First-principles data

compound, symmetry, case, functional, remark, result, expt.
B2 CoGa, Pm-3m, -, PBEsol, -, volumetric mass density 9.33 g/cm³; E_compound − E_competing phases -13 meV per atom; total DOS at the Fermi energy 0.61 per eV per atom, -
monoclinic Pt2OsNi9, C2/m, -, r2SCAN, -, volumetric mass density 13.10 g/cm³; atomisation energy per atom 5.12 eV atom⁻¹; total DOS at the Fermi energy 1.121 per eV per atom, -
tetragonal Ir2BaB2, I4/mmm, face: (0 0 1), r2SCAN, -, proportion of the equilibrium crystal habit covered by {001} faces 29 %, -
Cs2TiAs2, Ibam, -, r2SCAN+rVV10, -, atomic volume 36.7 Å³/atom, -
hexagonal AgSrBa2AsTe2, P6_3/mmc, -, r2SCAN+rVV10, -, net magnetic moment μ 0.00 μ_B/atom, -
TlSbO4, P21/c, (11-1) surface, r2SCAN, -, E_vac − E_VBM 7.34 eV, -
orthorhombic TiBa2O4, Pnma, -, HSE06, -, atomic volume 17.8 Å³/atom, TiBa2O4 (P21/c): volume 17.65 Å³/atom (diffraction)
anhydrite (CaSO4), Cmcm, -, r2SCAN+rVV10, -, atomic volume 12.5 Å³/atom, volume 12.72 Å³/atom (diffraction)
tetragonal Nb2NiO6, P4_2/mnm, -, HSE06, -, E_form -2.48 eV atom⁻¹, -
orthorhombic SnCsCl3, Pnma, -, HSE06 with spin-orbit coupling, -, difference between the direct and fundamental band gaps (HSE06+SOC) 0.00 eV; E_g(HSE06) − E_g(HSE06+SOC) 0.32 eV, -
tetragonal PtZr, P4/nmm, -, r2SCAN, the magnetic order is undecided, maximum local moment m_max 0.20 μ_B; saturation magnetization 0.15 T; unsigned degree of spin polarisation at E_F 15 %; ferromagnetic stabilization energy relative to the lowest competing magnetic order 1 meV per magnetic atom, -
MgZnS2, F-43m, -, HSE06, -, E_form -1.26 eV atom⁻¹, -